Task: estimate the HSE06 result for a Ni-for-Cd substitution (Ni$_\text{Cd}$) in rhombohedral cadmium carbodiimide (R-3m, no. 166) (1 in 8).
Answer: calculated widest gap near the Fermi level 3.327 eV, calculated gap between filled and empty levels 3.327 eV, net spin moment of the cell 2 μB and largest spin moment on one atom 1.708 μB

Task: estimate the N12-SX result for trigonal InScN$_{2}$ (P3m1, no. 156).
Answer: calculated widest gap near the Fermi level 2.312 eV and calculated gap between filled and empty levels 2.312 eV

Experimentally, YInO3 (P63cm) has a band gap of 3.8 eV (powder, diffuse reflectance edge).
Q: What does DD-RSH-CAM give for YInO3 (P63cm)?
A: The calculated widest gap near the Fermi level is 4.770 eV and the calculated gap between filled and empty levels is 4.770 eV.

Q: What does r2SCAN give for a neutral Ga vacancy defect (Vac$_\text{Ga}$) in a sheet of GaInTe$_{2}$ (36-atom cell)?
A: The calculated widest gap near the Fermi level is 1.017 eV and the calculated gap between filled and empty levels is 0.000 eV.

Q: What does PBE0@PBE give for a neutral Se-on-S antisite in Mo2SSe3 (P3m1) (24-atom cell)?
A: The calculated widest gap near the Fermi level is 1.939 eV and the calculated gap between filled and empty levels is 1.939 eV.

Task: estimate the HSE12s result for cubic perovskite strontium metasilicate.
Answer: calculated widest gap near the Fermi level 5.074 eV and calculated gap between filled and empty levels 5.074 eV

Task: estimate the HSE06 result for a B-for-C substitution (B$_\text{C}$) in hexagonal Y$_{2}$CN$_{2}$O$_{2}$ (P6$_{3}$/mmc, no. 194) (1 in 6).
Answer: calculated widest gap near the Fermi level 4.009 eV, calculated gap between filled and empty levels 0.859 eV, net spin moment of the cell 1 μB and largest spin moment on one atom 0.331 μB

Q: What does rMS-RPBEl give for orthorhombic Al$_{2}$Ga$_{6}$P$_{2}$SiSb$_{5}$ (Amm2, no. 38) (far pair)?
A: The calculated widest gap near the Fermi level is 0.234 eV and the calculated gap between filled and empty levels is 0.000 eV.

In experiments on undoped SrGeO3 (cubic perovskite, Pm-3m), the band gap is 2.7 eV.
Task: estimate the HSE12s result for a Zr-for-Sr substitution (Zr$_\text{Sr}$) in cubic strontium metagermanate (1 in 8).
Answer: calculated widest gap near the Fermi level 2.642 eV and calculated gap between filled and empty levels 0.000 eV

Task: estimate the GW (G0W0 from HSE06) result for a Ba-for-Sr substitution (Ba$_\text{Sr}$) in orthorhombic strontium dioxide (Cmcm, no. 63) (25% Ba).
Answer: calculated widest gap near the Fermi level 5.567 eV and calculated gap between filled and empty levels 5.567 eV

Task: estimate the MS1 result for trigonal La$_{2}$GeBr$_{2}$ (P-3m1, no. 164).
Answer: calculated widest gap near the Fermi level 0.472 eV and calculated gap between filled and empty levels 0.472 eV

Experiment gives undoped Al2Ru (Fddd) a band gap of 0.3 eV (polycrystal, 95% dense, Arrhenius fit of resistivity above 500 K).
Task: estimate the GW (G0W0 from r2SCAN) result for a Tl-for-Al substitution (Tl$_\text{Al}$) in TiSi2-type Al$_{2}$Ru (3.12% Tl) (remark: doubtful).
Answer: calculated widest gap near the Fermi level 0.911 eV and calculated gap between filled and empty levels 0.911 eV